Simulation summary

formula, symmetry, case, functional, result, experiment
cubic Zr-V-W compound ZrV4W, No. 216, "neutral zirconium-on-tungsten antisite defect (Zr_W), 24 atoms per supercell", r2SCAN meta-GGA, average DOS within approximately ±0.4 eV of the Fermi level 1.343 states/eV per atom, -
tetragonal barium chromium oxide BaCrO4 (100) surface, No. 141, d_slab = 3.9 Å, GW (G₀W₀@r2SCAN), calculated VBM–CBM gap 7.01 eV, "bulk BaCrO4 (Pnma): band gap = 2.63 eV (powder, UV-visible diffuse reflectance)"
tetragonal Ba-Sc-Au compound BaScAu, No. 129, -, PET-OMAD-S (machine-learned potential), atomic volume 28.8 A^3/atom, -
Mg4RhGa, I4/mcm, "Pb substituting for Ga, 1 in 4", r2SCAN meta-GGA, a-axis lattice constant 6.577 Å; unit-cell parameter c 10.95 Å; average nearest-neighbor distance at the 10-coordinate dopant site 2.927 Å; volume change per atom 3.247 %, -